Calculations on NiAg in R-3m with MACE-MPA-0 (machine-learned potential) yield an elastic tensor component C<sub>44</sub> of 41.13 GPa, a Poisson's ratio (Voigt–Reuss–Hill average) of 0.326, a longitudinal wave velocity of the polycrystalline aggregate of 4.433 km/s, an isotropic aggregate V<sub>S</sub> of 2.254 km/s and an elastic Debye temperature θ<sub>D</sub> of 308.2 K.
Calculations on ordered In<sub>0.4</sub>Ga<sub>0.6</sub>P in #160 with PET-OMAD-S (machine-learned potential) yield an elastic tensor component C<sub>44</sub> of 31.83 GPa.
With PET-OMat-S (machine-learned potential), we obtain for N<sub>2</sub>NbTi in #156 an elastic tensor component C<sub>44</sub> of 41.91 GPa.
Calculations on AgTh<sub>2</sub> in #140 with GGA-PBEsol yield an elastic tensor component C<sub>44</sub> of 35.56 GPa, a Poisson's ratio (Voigt–Reuss–Hill average) of 0.341, a longitudinal wave velocity of the polycrystalline aggregate of 3.207 km/s, an isotropic aggregate V<sub>S</sub> of 1.577 km/s and an elastic Debye temperature θ<sub>D</sub> of 176.2 K.
Calculations on ordered W<sub>0.5</sub>Mo<sub>0.5</sub>O<sub>3</sub> in #123 with PET-OMat-S (machine-learned potential) yield an elastic tensor component C<sub>44</sub> of 76.14 GPa.
Calculations on ordered BiTe<sub>0.5</sub>Se<sub>0.5</sub> in #156 with PET-OMat-S+D3(BJ) (machine-learned potential) yield an elastic tensor component C<sub>44</sub> of 28.16 GPa.
With PET-MAD-S 1.6 (machine-learned potential), we obtain for Zn4SSe2Te in P3m1 an elastic tensor component C<sub>44</sub> of 24.85 GPa, a Poisson's ratio (Voigt–Reuss–Hill average) of 0.291, a longitudinal wave velocity of the polycrystalline aggregate of 4.357 km/s, an isotropic aggregate V<sub>S</sub> of 2.365 km/s and an elastic Debye temperature θ<sub>D</sub> of 274.9 K.
In experiments on Li (Im-3m), the C44 is 8.78 GPa (bcc, single crystal, 298 K) and the Poisson's ratio is 0.36 (bcc). With GGA-PBE, we obtain for lithium metal in #229 an elastic tensor component C<sub>44</sub> of 11.55 GPa and a Poisson's ratio (Voigt–Reuss–Hill average) of 0.358.
Calculations on YInAlN3 in P3m1 with PET-OMat-S (machine-learned potential) yield an elastic tensor component C<sub>44</sub> of 86.27 GPa.
As measured, Ir (Fm-3m) has a C44 of 256 GPa (fcc, 298 K), a Poisson's ratio of 0.26, a longitudinal speed of sound of 5.38 km/s (298 K), a transverse speed of sound of 3050 m/s (fcc) and a Debye temperature of 420 K (cubic). With LDA, we obtain for iridium an elastic tensor component C<sub>44</sub> of 294.2 GPa, a Poisson's ratio (Voigt–Reuss–Hill average) of 0.251, a longitudinal wave velocity of the polycrystalline aggregate of 5.574 km/s, an isotropic aggregate V<sub>S</sub> of 3.216 km/s and an elastic Debye temperature θ<sub>D</sub> of 443.6 K.
With SevenNet-l3i5 (machine-learned potential), we obtain for ordered Nb<sub>0.5</sub>Ta<sub>0.5</sub>Co<sub>3</sub> in #123 an elastic tensor component C<sub>44</sub> of 82.49 GPa, a Poisson's ratio (Voigt–Reuss–Hill average) of 0.364, a longitudinal wave velocity of the polycrystalline aggregate of 5.491 km/s, an isotropic aggregate V<sub>S</sub> of 2.540 km/s and an elastic Debye temperature θ<sub>D</sub> of 371.0 K.
With PBE+D3(BJ), we obtain for Br<sub>3</sub>CuNa<sub>2</sub> in #164 (remark: doubtful: the cell is unstable against strain in DFT) an elastic tensor component C<sub>44</sub> of 17.12 GPa, a Poisson's ratio (Voigt–Reuss–Hill average) of 0.354, a longitudinal wave velocity of the polycrystalline aggregate of 3.341 km/s, an isotropic aggregate V<sub>S</sub> of 1.587 km/s and an elastic Debye temperature θ<sub>D</sub> of 186.5 K.